{"compound": "KLaZr₂O₆", "space_group": "No. 38", "method": "PBE", "orientationally averaged effective hole mass (harmonic average) [m_0]": 1.460}
{"compound": "Sn₂GeSi", "space_group": "No. 160", "method": "PET-OMat-S (machine-learned potential)", "enthalpy of formation [eV/atom]": 0.18}
{"compound": "chromium trifluoride", "space_group": "No. 167", "system": "spins ferromagnetic", "method": "HSE06", "theoretical band gap [eV]": 4.11}
{"compound": "ScZnGe", "space_group": "No. 189", "method": "LDA", "crystallographic density D_x [g/cm3]": 6.160, "average nearest-neighbor distance ⟨d_NN⟩ [Å]": 2.583, "unit-cell parameter a [Å]": 6.658, "lattice parameter c [Å]": 3.854, "⟨d⟩ from the Zn site to its 12 NNs [Å]": 2.846}
{"compound": "marcasite-type RuAs2", "space_group": "Pnnm", "method": "PBEsol", "crystallographic density D_x [g/cm3]": 8.380, "average nearest-neighbor distance ⟨d_NN⟩ [Å]": 2.434, "unit-cell parameter a [Å]": 5.431, "lattice parameter b [Å]": 6.171, "lattice parameter c [Å]": 2.967, "⟨d⟩ from the As site to its 4 NNs [Å]": 2.467, "measured": "density 8.25 g/cm³ (anduoite (marcasite type)), a = 5.41, b = 6.17 Å (on the paper's own axes)"}
{"compound": "B1 yttrium monoarsenide", "method": "PBE", "unit-cell parameter a [Å]": 5.826, "crystallographic density D_x [g/cm3]": 5.502, "average nearest-neighbor distance ⟨d_NN⟩ [Å]": 2.913, "measured": "a = 5.786 Å (NaCl type), density 5.59 g/cm³ (cubic)"}
{"compound": "BaSrMn₂O₆", "space_group": "No. 123", "method": "PBE", "remark": "not the ground state", "electronic density of states at the Fermi level N(E_F) [states/eV per atom]": 0.407, "spin polarisation in the vicinity of the Fermi level [%]": 53.35, "largest atomic spin magnetic moment [μ_B]": 2.878}
{"compound": "CsH2PO4", "space_group": "P21/m", "system": "-0.75% biaxial strain in the (001) plane", "method": "PBE", "theoretical band gap [eV]": 5.16}
{"compound": "GeBiSbSe₄", "space_group": "No. 119", "system": "at 2 GPa", "method": "PET-MAD-S 1.6 (machine-learned potential)", "cell volume per atom [Å3/atom]": 26.2}
{"compound": "CoAu", "space_group": "No. 166", "system": "on the lattice of AgAu", "method": "PBEsol", "DOS within ~0.2 eV of E_F [states/eV per atom]": 1.391, "average electron speed at the Fermi level [10⁵ m/s]": 2.863, "spin polarisation in the vicinity of the Fermi level [%]": -77.79, "largest atomic spin magnetic moment [μ_B]": 1.960}
{"compound": "ScInN₂", "space_group": "No. 166", "system": "+2% biaxial strain in the (11-20) plane", "method": "PET-OMat-S (machine-learned potential)", "remark": "without LO-TO splitting", "highest-frequency Γ mode without LO–TO splitting [cm⁻¹]": 535}
{"compound": "Hf₂V", "space_group": "No. 164", "method": "r²SCAN", "DOS within ~0.2 eV of E_F [states/eV per atom]": 0.875}